DFT results

1. Sc5O7 in C2/m, monoclinic, (20-1)-oriented surface: r2SCAN+rVV10 work function 3.07 eV
2. double perovskite Ca2FeMoO6: r2SCAN+U largest atomic moment 3.45 μB, magnetisation 0.00 T, lead of parallel spins over the best other order -8 meV per magnetic atom; vs lab value: ordered moment = 4 μB (for Fe, neutron diffraction), saturation moment per atom = 0.37 μB (monoclinic double perovskite, ceramic, SQUID magnetometry)
3. Ba3As4 in Fdd2, orthorhombic: the study of doping limits (r2SCAN+rVV10, against HSE06's band edges) n-type doping limit below the conduction-band bottom -0.44 eV, p-type doping limit above the valence-band top -0.28 eV, higher doping limit -0.28 eV
4. Ti2Ge in Pnma, orthorhombic, (201)-oriented surface: r2SCAN meta-GGA surface energy 2.01 J/m²
5. Ca2Ti3O8 in C2/m, monoclinic, (31-1)-oriented surface: HSE06, as a correction to r2SCAN+rVV10 ionisation energy by HSE06 7.58 eV, electron affinity by HSE06 3.15 eV
6. Sr2Ag2Al in Fdd2, orthorhombic: revTPSS formation energy -0.21 eV per atom
7. chalcopyrite AgGaSe2, gap: HSE06, wavelength: 589, thickness: 500: r2SCAN with independent particles and HSE06's gap, at long wavelengths long-wave refractive index by independent particles 2.68, long-wave birefringence by independent particles 0.037; vs lab value: refractive index = 2.57 (chalcopyrite), size of the birefringence = 0.033 (at 10600 nm)
8. MoSi2-type Ti2Zn: r2SCAN meta-GGA bulk modulus 122 GPa
9. monoclinic HfMo2O8 in C2/c, monoclinic: r2SCAN+rVV10, averaged at 300 K mean hole mass 3.49 mₑ
10. TbNbO4 in P2/c: r2SCAN+rVV10 volume 12.2 Å³ per atom; vs lab value: TbNbO4 (C2/c): volume = 12.99 Å³/atom (296 K, diffraction)
11. CsCdP in P6_3/mmc, hexagonal: r2SCAN+rVV10 magnetic moment 0.00 μB per atom
12. CdGaSbTe in Pmn2_1, orthorhombic, (100)-oriented surface, against: TiO2: r2SCAN+rVV10 semilocal ionisation energy 4.97 eV, semilocal electron affinity 4.09 eV
13. Lu24Cu7MnO48 in P-1, triclinic: r2SCAN+U (remark: the magnetic order is undecided) largest atomic moment 3.25 μB, magnetisation 0.05 T, lead of parallel spins over the best other order 0.0 meV per magnetic atom
14. Ti4AlC3 in P6_3/mmc, hexagonal: DFT-LDA formation energy -0.87 eV per atom
15. AlSiP3 in Pnma: r2SCAN meta-GGA density 2.76 g/cm³, energy above competing phases 12 meV/atom, cohesive energy 4.06 eV/atom
16. Ca5Si2N6 in C2/m, monoclinic, H interstitial (H_{i}): the study of a defect in DD-RSH-CAM (on r2SCAN+rVV10's structures) defect's acceptor level by DD-RSH-CAM, above the valence-band top 2.59 eV, defect's deepest level by DD-RSH-CAM, from the nearer band edge 1.82 eV, interstitial hydrogen's donor level below the conduction-band bottom, by DD-RSH-CAM 1.82 eV
17. CaIn2O4 in P-6, hexagonal: HSE06 hybrid DFT magnetic moment 0.00 μB per atom
18. LiCoGa5 in P4/mbm, tetragonal: r2SCAN meta-GGA shear modulus 50 GPa, Young's modulus 126 GPa
19. chalcophanite (ZnMn3O7·3H2O): r2SCAN+U+rVV10 volume 8.3 Å³ per atom; vs lab value: volume = 8.52 Å³/atom (diffraction)
20. ScV2O6 in Pc: r2SCAN+U formation energy -2.77 eV per atom
21. Y4Sb3 in I-43d, cubic: r2SCAN meta-GGA volume 28.1 Å³ per atom; vs lab value: volume = 26.47 Å³/atom (diffraction)
22. Cu5O2(AsO4)2 in P-1, (111) surface: r2SCAN+U surface energy 0.48 J/m²
23. Co6C13O12S2 in Cc, monoclinic, neutral missing O atom (v_{O}): r2SCAN+rVV10 change of the net moment by a vacancy 0.00 μB
24. SrAg8Al4 in I4/mmm, tetragonal, (111)-oriented surface: r2SCAN meta-GGA surface energy 0.99 J/m²